{"formula": "Cu4Pd", "sg": "I4/m", "case": "+2.25% strain applied along the [001] axis", "xc": "MEAM (force field)", "volume [Å^3/atom]": 12.0, "measured": "unstrained Cu4Pd (P42/m): volume = 12.44 Å³/atom (diffraction)"}